Simulation summary

ordered Mg₀.₇₅Zn₀.₂₅O in P3m1, trigonal was studied in HSE06 hybrid DFT, where its calculated bandgap energy equals 3.73 eV.

TaNbCSi in R3m, rhombohedral (under 10 GPa) was studied in GGA-PBEsol, where its calculated bandgap energy equals 0.00 eV.

TaVO5 in I4mm was studied in optB88-vdW, where its E_f equals -2.63 eV atom⁻¹.

ZrHfSr₂O₆ in I4/m, tetragonal was studied in GGA-PBEsol, where its electron band mass equals 0.66 m₀.

rutile (titania) was studied in GGA-PBEsol, where its B0 equals 227 GPa. As measured, it has a bulk modulus of 222 GPa (rutile, K' fixed at 4, high-pressure X-ray diffraction).

Within HSE06+D3(BJ), rock-salt strontium selenide in Fm3̄m, cubic is found to have a calculated lowest direct bandgap of 3.771 eV. In the lab, it shows a smallest direct gap of 4.47 eV (NaCl type, single crystal, 2 K, direct gap at X point).

Within PW91, NiTeSe in P3m1 (-1% uniaxial strain along [0001]) is found to have a DOS within ~0.2 eV of EF of 0.484 states/eV per atom, an average electron speed at the Fermi level of 5.227 10⁵ m/s, a strain energy Es of 0.397 meV per atom and a uniaxial stress (tension positive) of -0.486 GPa.

Within GFN1-xTB (tight binding), GaInPAs in R3m, rhombohedral (under biaxial strain of +1% in the (0001) plane) (remark: without LO-TO splitting) is found to have a highest Γ-point phonon frequency of 318 cm⁻¹.

RhCo7 in Fmmm was studied in GGA-PBEsol, where its DOS within ~0.2 eV of EF equals 1.209 states/eV per atom, its spin polarisation in the vicinity of the Fermi level equals -59.82 % and its largest atomic spin magnetic moment equals 1.754 μB.

Within r²SCAN+rVV10, HgPbS₂ in R3̄m, rhombohedral is found to have an electron band mass of 0.19 m₀.

Within Stillinger-Weber (force field), Hg5Se2Te3 in Cm (remark: without LO-TO splitting) is found to have a highest Γ-point phonon frequency of 207 cm⁻¹.

Within HSE06@PBE, HfO2 in Pca21 (+0.8% uniaxial strain along [100]) is found to have a calculated lowest direct bandgap of 6.521 eV. Measurements on unstrained HfO2 (phase not stated) find a smallest direct gap of 5.9 eV.

Within HSE06 hybrid DFT, a 2D slab of C (carbon) (remark: doubtful) is found to have a WF of 4.26 eV.

Mo4Cr4CN7 in P3m1 was studied in r2SCAN meta-GGA (remark: doubtful), where its DOS within ~0.4 eV of EF equals 0.558 states/eV per atom.

Within optB88-vdW, L21 MnCo₂Ti is found to have a B0 of 171 GPa.

Within GGA-PBEsol, ordered In₀.₅Al₀.₅Sb in P3m1, trigonal (uniaxially strained by -0.75% along [112̄0]) is found to have a strain energy Es of 0.378 meV per atom and a uniaxial stress (tension positive) of -0.512 GPa.

Within SevenNet-l3i5 (machine-learned potential), La₂GeSiO₇ in Cm, monoclinic is found to have an E_f of -2.88 eV atom⁻¹.

ZrSiC₂ in P3m1, trigonal was studied in AM05 (remark: doubtful), where its electron band mass equals 0.58 m₀.

Within r2SCAN meta-GGA, CrZrN₂ in P6̄m2, hexagonal (remark: not the ground state) is found to have a magnetic moment of 0.81 μB/atom.

Within optB88-vdW, ZrTiGe2 in Pmmn is found to have a V/N of 18.3 Å³ per atom.

In₄N₂PSb in Cm, monoclinic (under biaxial strain of -1% in the (001) plane) was studied in GGA-PBEsol, where its DOS within ~0.2 eV of EF equals 0.185 states/eV per atom, its strain energy Es equals 1.036 meV per atom and its average in-plane stress (σxx + σyy)/2 (tensile > 0) equals -0.790 GPa.

Cd3SeTe2 in I-4m2 was studied in GGA-PBEsol, where its polycrystalline shear modulus in the Voigt-Reuss-Hill approximation equals 14.45 GPa, its aggregate Young's modulus Y (VRH) equals 39.13 GPa, its C11 equals 69.35 GPa, its C12 equals 27.31 GPa and its C13 equals 38.81 GPa.

PtGe3Se3Te in P4/mmm (+1% uniaxial strain along [110]) was studied in GGA-PBEsol, where its strain energy Es equals 0.411 meV per atom and its uniaxial stress (tension positive) equals 0.694 GPa.

Within r2SCAN meta-GGA, In₄N₂PAs in I4̄2m, tetragonal is found to have a lattice constant a of 5.510 Å, a c of 10.96 Å, a crystallographic density Dx of 5.923 g/cm3 and a mean NN distance of 2.319 Å.

Ti₂WHfO₈ in Pmm2, orthorhombic (under biaxial strain of +1.5% in the (001) plane) was studied in PET-MAD-S 1.6 (machine-learned potential) (remark: doubtful: it relaxed to a cell whose proportions differ from the given one's by over 8%), where its strain energy Es equals 1.549 meV per atom and its average in-plane stress (σxx + σyy)/2 (tensile > 0) equals 1.096 GPa.

ordered Sn₀.₇₅Ge₀.₂₅Se₂ in C2/m, monoclinic was studied in PBE+D3(BJ), where its energy relative to the P3̄m1 ordering equals -0.036 meV per atom.

Within SevenNet-0 (machine-learned potential), Fe (iron) in I4/mmm, tetragonal (shear strain of +3.38% between the [110] and [001] directions) (remark: doubtful) is found to have a strain energy Es of 5.280 meV per atom and a shear stress of 4.611 GPa.

Within PET-OMat-S (machine-learned potential), ordered Ge₂.₅Si₀.₅N₄ in R3̄m, rhombohedral (under biaxial strain of -1.6% in the (0001) plane) is found to have a strain energy Es of 9.743 meV per atom and an average in-plane stress (σxx + σyy)/2 (tensile > 0) of -10.39 GPa.

Within PBE0@PBE, β-lutetium pyrosilicate is found to have a calculated lowest direct bandgap of 7.437 eV. In experiments on it, the optical gap is 7.15 eV (10 K, exciton peak in synchrotron VUV luminescence excitation).

Within r²SCAN+rVV10, VSTe in P3m1, trigonal (fixed HfSTe cell) is found to have a DOS within ~0.4 eV of EF of 0.760 states/eV per atom, a spin polarisation in the vicinity of the Fermi level of 69.99 % and a largest atomic spin magnetic moment of 1.615 μB.

MoTi in Cmmm, orthorhombic (under biaxial strain of -1% in the (001) plane) was studied in AM05, where its DOS within ~0.2 eV of EF equals 1.250 states/eV per atom, its average electron speed at the Fermi level equals 4.353 10⁵ m/s, its strain energy Es equals 3.252 meV per atom and its average in-plane stress (σxx + σyy)/2 (tensile > 0) equals -2.384 GPa.

SrNa₂GeS₄ in I4̄2m, tetragonal was studied in HSE06@PBE, where its calculated bandgap energy equals 3.64 eV. In the lab, SrNa2GeS4 (R3c) shows a band gap of 3.8 eV (powder, optical absorption edge).